DFT results

Ga2CuIr2FeHf2 in P-4m2, no. 115 | TM (remark: doubtful: it includes the strain energy of another functional's geometry) | formation energy -0.59 eV/atom
NaBeSb in P63/mmc | SevenNet-l3i5+D3(BJ) (machine-learned potential) | volume 22.1 Å³/atom [measured: volume 23.10 Å³/atom (diffraction)]
Al5TaTi4 in P2/m, no. 10, (110) face, film 7.7 angstroms in thickness | r²SCAN | mean distance to the nearest neighbour 2.703 Å | distance between the film's outermost nuclei 7.022 Å | shortest distance between two atoms 2.576 Å
FeGe5N6O3 in P1, middle pair | HSE06 | theoretical widest gap near the Fermi level 1.774 eV | theoretical gap between filled and empty levels 1.389 eV | net spin moment of the cell 8 μB | largest spin moment on one atom 3.776 μB | interaction energy of the pair (negative for attraction) -0.170 eV
CoAl12 in Im-3, (001) surface, 11.1 Å film | optPBE-vdW (remark: doubtful: the k-mesh, or the interpolation on it, may be too coarse) | density of states within about 0.2 eV of the Fermi level 0.398 states/eV per atom
Sn3InPt2Sr2 in Cm, no. 8, (010) face, film 4.4 angstroms in thickness | PBEsol (remark: doubtful) | density of states within about 0.2 eV of the Fermi level 0.502 states/eV per atom
ScMnRuSi2 in I-4m2 | PBEsol | transverse speed of sound in a polycrystal 3.525 km/s | elastic Debye temperature 476.6 K
double perovskite PtCoLa2O6 | r²SCAN | lowest optical phonon at the zone centre (negative if imaginary) 78.15 cm⁻¹
ZnSiCS in P3m1, no. 156 | PBEsol | lattice constant a 3.290 Å | lattice constant c 5.901 Å | density 4.128 g/cm³ | mean distance to the nearest neighbour 2.032 Å | mean distance from Si to its 3 nearest neighbours 1.953 Å
SnLa2I2 in P-3m1, no. 164 | rVV10 | lowest optical phonon at the zone centre (negative if imaginary) 52.43 cm⁻¹
MoZrTi2C4 in R3m, no. 160 | HSE06 (remark: doubtful: it includes the strain energy of another functional's geometry) | formation energy -0.74 eV/atom
TiZr4Hf2N7 in Cm, no. 8, V_{Zr}⁰ (site 4 of 4), 42 atoms/cell | r²SCAN | mean outward shift of the defect site's first shell of neighbours 0.068 Å | largest shift of a host atom 0.096 Å
BS2 in P21/c, Si substituting for B (site 1 of 2), 1 in 16 | rVV10 | theoretical widest gap near the Fermi level 1.519 eV | theoretical gap between filled and empty levels 0.235 eV
La2ScPt3Si4 in P-4m2, neutral Pt-on-Si antisite (site 2 of 3), 30-atom cell | r²SCAN+SOC | density of states within about 0.4 eV of the Fermi level 0.466 states/eV per atom
Mg2BN2Br, (010) film, about 10 Å thick, with Ga for the outermost B | r²SCAN | electron affinity 2.74 eV
Y6N5F in C2/m, (010) surface, 15.5 Å film | r²SCAN | surface energy 2.57 J/m2
Sn8AgAu6 in R-3, no. 148 | PBEsol | lowest optical phonon at the zone centre (negative if imaginary) 18.95 cm⁻¹
In5Ga3Sb8 in P1, Ge substituting for Ga (site 3 of 3), 1 in 6 | HSE06 | theoretical gap between filled and empty levels 0.000 eV
Pt2YMg4 in P42/mnm, no. 136 | r²SCAN | lattice constant a 7.934 Å | lattice constant c 4.457 Å
PtCrMo2N in P4/mmm, no. 123, V_{Pt}⁰, 30 atoms/cell | r²SCAN (remark: doubtful) | mean outward shift of the defect site's first shell of neighbours -0.141 Å | largest shift of a host atom 0.825 Å
Ni4Pt4PdCo4 in I4/m, no. 87 | EAM (force field) | elastic constant C44 86.21 GPa | highest zone-centre vibration of the computed cell 259.2 cm⁻¹ | energy of mixing from Co4Pt5Ni4 and Co4Pd5Ni4 in the I4/m structure 2.413 meV/atom | Poisson's ratio (Hill average) 0.376 | longitudinal speed of sound in a polycrystal 4.431 km/s | transverse speed of sound in a polycrystal 1.973 km/s
GaPt2Mg in Fmmm, no. 69 | rev-vdW-DF2 | density of states within about 0.4 eV of the Fermi level 0.254 states/eV per atom
tin telluride (SnTe) in Pnma, no. 62, sheet, number of layers: 1 | r²SCAN | ionization potential 4.19 eV
ZnHf2N, (11-20) film, about 10 Å thick, orientation given in the ordered crystal's axes, with magnesium in place of the outermost zinc | r²SCAN | work function 3.51 eV
GaV2Ti2S8 in Imm2, no. 44, (110) face, film 14.5 angstroms in thickness | HISS (remark: doubtful) | electron affinity 5.21 eV
ErFe2Si2 in I4/mmm, (100) surface, 7.8 Å film | PBEsol | surface energy 2.35 J/m2
WCl3Br in Immm, no. 71 | B3PW91 (remark: doubtful) | theoretical widest gap near the Fermi level 1.480 eV
CuNi2Zr in I4/mmm, no. 139, (100) face, film 5.7 angstroms in thickness | MACE-MPA-0 (machine-learned potential) | surface energy 1.68 J/m2
Hf2Pt9Zn in P4/mmm, Pd substituting for Pt (site 2 of 4), 1 in 18 | r²SCAN+SOC (remark: doubtful: it includes the strain energy of another functional's geometry) | substitution energy 0.22 eV
CuBC4N4 in P-43m, Cr substituting for Cu, 1 in 4 | PBEsol+DMFT | largest lasting moment of a d shell in the paramagnet 4.538 μB | largest instantaneous moment of a d shell 4.591 μB
W4Nb3 in R-3m, no. 166, W_{Nb}⁰ (next to 4 Nb and 4 W), 28 atoms/cell | mTASK | density of states within about 0.4 eV of the Fermi level 0.491 states/eV per atom
RhTa in Pmma, no. 51 | SevenNet-0 (machine-learned potential) | formation energy -0.45 eV/atom